{"formula": "monoclinic Ba1 Ga1 S4 Sb1", "sg": "#11", "case": "neutral S-site vacancy (site 2 of 3), 28-atom cell, from the pure elements", "xc": "PBEsol", "formation energy [eV]": 1.7}
{"formula": "orthorhombic Al2 B2 Co1 Mn2", "sg": "#65", "case": "(1 0 0) surface plane, 4.3 Å film", "xc": "r²SCAN", "work function φ [eV]": 4.3}
{"formula": "hexagonal Al3 Ir1", "sg": "#194", "xc": "r²SCAN", "average DOS within approximately ±0.4 eV of the Fermi level [states/eV per atom]": 0.192}
{"formula": "trigonal Li3 Pr1 Sb2", "sg": "#164", "xc": "HSE06", "average DOS within approximately ±0.2 eV of the Fermi level [states/eV per atom]": 0.602, "spin polarisation near the Fermi level [%]": 85.97, "maximum local spin moment [μB]": 2.232}
{"formula": "rhombohedral C6 Si5 Ti1", "sg": "#146", "case": "neutral C on the Si site (site 1 of 3), 48-atom cell, from the pure elements", "xc": "r²SCAN", "formation energy [eV]": 4.3}
{"formula": "trigonal Cd6 S1 Se5", "sg": "#157", "xc": "PBEsol", "atomic volume [Å³/atom]": 28}
{"formula": "orthorhombic Al6 Co3 Ni1 Ru2", "sg": "#47", "case": "neutral Ni on the Al site (next to 6 Al, 4 Co, 2 Ni and 2 Ru), 24-atom cell, from the pure elements", "xc": "HSE06", "remark": "doubtful: it includes the strain energy of another functional's geometry", "formation energy [eV]": 0.8}
{"formula": "hexagonal Ni1 Sn1", "sg": "#194", "case": "(11-20) surface plane, 13.7 Å film", "xc": "HSE06", "remark": "doubtful: it includes the strain energy of another functional's geometry", "surface energy per unit area [J m⁻²]": 1.3}
{"formula": "tetragonal N1 Ni2 Si2 Sr1", "sg": "#139", "case": "(1 0 0) surface plane, 9.5 Å film", "xc": "r²SCAN", "average DOS within approximately ±0.2 eV of the Fermi level [states/eV per atom]": 0.455}
{"formula": "hexagonal Ag15 Pt1", "sg": "#187", "xc": "r²SCAN", "average DOS within approximately ±0.4 eV of the Fermi level [states/eV per atom]": 0.284}
{"formula": "orthorhombic I3 K2 Na1", "sg": "#71", "xc": "r²SCAN", "length of lattice vector a [Å]": 4.828, "lattice parameter b [Å]": 6.941, "cell length c [Å]": 14.65}
{"formula": "monoclinic Nb1 Pt1 S3 Se1", "sg": "#6", "xc": "r²SCAN+rVV10", "average DOS within approximately ±0.4 eV of the Fermi level [states/eV per atom]": 0.393}
{"formula": "tetragonal O4 Sn1 Sr2", "sg": "#138", "xc": "GAM", "remark": "doubtful: it includes the strain energy of another functional's geometry", "heat of formation [eV per atom]": -2.1}
{"formula": "Pt3Au", "sg": "Pm-3m", "case": "Cu substituting for Au, 1 in 8", "xc": "r²SCAN", "ΔE_sub [eV]": -0.7}
{"formula": "trigonal Hg1 Mg1 Te4 Zn2", "sg": "#156", "case": "(11-20) surface plane, 11.0 Å film", "xc": "PBEsol", "surface energy per unit area [J m⁻²]": 0.2}
{"formula": "tetragonal Mo2 Ti1", "sg": "#139", "xc": "PBEsol", "C13 [GPa]": 127.4, "C33 [GPa]": 348.2, "C44 [GPa]": 74.34, "Poisson's ratio (Voigt–Reuss–Hill average)": 0.304, "isotropic aggregate VP [km/s]": 6.237, "vt (polycrystal) [km/s]": 3.308}
{"formula": "hexagonal Li1 Sn1 Sr1", "sg": "#187", "xc": "HSEsol+SOC", "average DOS within approximately ±0.4 eV of the Fermi level [states/eV per atom]": 0.207}
{"formula": "orthorhombic Cu5 Ge1 Pd6", "sg": "#65", "case": "(0 1 0) surface plane, 6.3 Å film", "xc": "r²SCAN", "calculated electronic band gap [eV]": 0.0}
{"formula": "orthorhombic Hf3 Ni2 Zn9", "sg": "#71", "xc": "mBEEF", "remark": "doubtful: it includes the strain energy of another functional's geometry", "heat of formation [eV per atom]": -0.2}
{"formula": "trigonal Ba1 Bi1 H1 Mg1", "sg": "#156", "case": "(11-20) surface plane, 12.0 Å film", "xc": "r²SCAN", "E_vac − E_CBM [eV]": 2.7}
{"formula": "cubic Co16 Fe1 Ru3 Zr4", "sg": "#215", "xc": "PBEsol", "average DOS within approximately ±0.4 eV of the Fermi level [states/eV per atom]": 1.299, "spin polarisation near the Fermi level [%]": -47.83, "maximum local spin moment [μB]": 2.791, "alloy formation enthalpy from the F-43m parent compounds ZrFeCo4 and ZrRuCo4 [meV per atom]": 2.439}
{"formula": "tetragonal Ca1 Mn1 Sb2", "sg": "#129", "case": "(1 0 0) surface plane, 10.7 Å film", "xc": "HISS", "remark": "not the ground state", "average DOS within approximately ±0.2 eV of the Fermi level [states/eV per atom]": 0.333, "spin polarisation near the Fermi level [%]": -0.95, "maximum local spin moment [μB]": 4.323}
{"formula": "monoclinic N6 Sc1 Y2 Zr3", "sg": "#12", "case": "(0 1 0) surface plane, 9.8 Å film", "xc": "r²SCAN+SOC", "remark": "doubtful: it includes the strain energy of another functional's geometry", "surface energy per unit area [J m⁻²]": 2.5}
{"formula": "BaVNiAs2", "sg": "I-4m2", "xc": "r²SCAN", "min. optical phonon freq. at Γ (imag. as negative) [cm^-1]": 79.20}
{"formula": "orthorhombic As1 Ca1 Pt1", "sg": "#26", "case": "(1 1 0) surface plane, 7.8 Å film", "xc": "HISS", "calculated electronic band gap [eV]": 0.5, "observed": "bulk As1 Ca1 Pt1 (I41md): band gap 0 eV (a metal, no gap)"}
{"formula": "hexagonal Cu1 Hf5 Pb3", "sg": "#193", "case": "Pb-site Sb, 1 in 12", "xc": "PBEsol", "ΔE_sub [eV]": -1.2}
{"formula": "hexagonal In1 S2 Sc1", "sg": "#194", "xc": "r²SCAN", "length of lattice vector a [Å]": 3.739, "cell length c [Å]": 14.89}
{"formula": "monoclinic Ba2 Bi2 Ge1", "sg": "#12", "case": "(0 1 0) surface plane, 9.2 Å film", "xc": "r²SCAN", "surface energy per unit area [J m⁻²]": 0.5}
{"formula": "TaSn2", "sg": "I4/mcm", "xc": "r²SCAN+SOC", "average DOS within approximately ±0.4 eV of the Fermi level [states/eV per atom]": 0.525}
{"formula": "rhombohedral Cr3 Ga1 Se8 Zn2", "sg": "#166", "case": "neutral Se-site vacancy (next to 3 Cr and 1 Zn), 28-atom cell", "xc": "HSE06", "remark": "not the ground state; doubtful: the moment doesn't fit the electron count, so bands are partly filled on this k-mesh", "calculated largest spacing between adjacent energy levels near the Fermi level [eV]": 0.321, "calculated E_gap (HOMO-LUMO) [eV]": 0.000, "net spin magnetization integrated over the cell [μB]": 19.75, "maximum local spin moment [μB]": 3.534}
{"formula": "orthorhombic S4 Se3 Te1 Zn8", "sg": "#25", "case": "neutral Se on the S site (site 2 of 2), 32-atom cell", "xc": "r²SCAN+SOC", "calculated largest spacing between adjacent energy levels near the Fermi level [eV]": 1.373, "calculated E_gap (HOMO-LUMO) [eV]": 1.373}
{"formula": "monoclinic P1 S1 Sc4 Se2", "sg": "#10", "case": "S-site Te, 1 in 4", "xc": "HSE06", "average DOS within approximately ±0.4 eV of the Fermi level [states/eV per atom]": 0.362}